Computed values

Q: What does HSE06 hybrid DFT give for CH4LiN3 (P21/c)?
A: The calculated least direct gap is 5.94 eV and the calculated band gap with spin-orbit coupling is 5.82 eV.

Q: What does r2SCAN+rVV10 give for TaInNaCl6 (P-31c, No. 163)?
A: The calculated least direct gap is 0.13 eV and the calculated band gap with spin-orbit coupling is 0.08 eV.

Task: estimate the HSE06 hybrid DFT result for Ta3AgO8 (Ibam, No. 72).
Answer: calculated least direct gap 3.71 eV, calculated band gap with spin-orbit coupling 3.67 eV and calculated least direct gap with spin-orbit coupling 3.67 eV

Task: estimate the HSE06 hybrid DFT result for LaNbO4 (lanthanum orthoniobate) (P2/c, No. 13).
Answer: calculated least direct gap 5.23 eV and calculated band gap with spin-orbit coupling 4.94 eV
Experimentally, LaNbO4 (C2/c) has an optical gap of 4.35 eV (from a fit that allows for excitons, at an unstated temperature, by diffuse reflectance, on a powder). Experimentally, LaNbO4 (monoclinic fergusonite, C2/c) has a band gap of 4.35 eV (powder, UV-vis diffuse reflectance).

Task: estimate the HSE06 hybrid DFT result for MoVSr2O6 (Fmm2, No. 42).
Answer: calculated least direct gap 1.34 eV

Q: What does HSE06 hybrid DFT give for Ba2HfTiS6 (R-3m)?
A: The calculated least direct gap is 0.71 eV, the calculated band gap with spin-orbit coupling is 0.71 eV and the calculated least direct gap with spin-orbit coupling is 0.71 eV.

Task: estimate the HSE06 hybrid DFT result for ThPr2S5 (Pnma, No. 62) (remark: 4f levels left out).
Answer: calculated least direct gap 2.22 eV, calculated band gap with spin-orbit coupling 2.15 eV and calculated least direct gap with spin-orbit coupling 2.15 eV

Q: What does HSE06 hybrid DFT give for AlLiFr2As2 (Ibam, No. 72)?
A: The calculated least direct gap is 1.83 eV, the calculated band gap with spin-orbit coupling is 1.68 eV and the calculated least direct gap with spin-orbit coupling is 1.68 eV.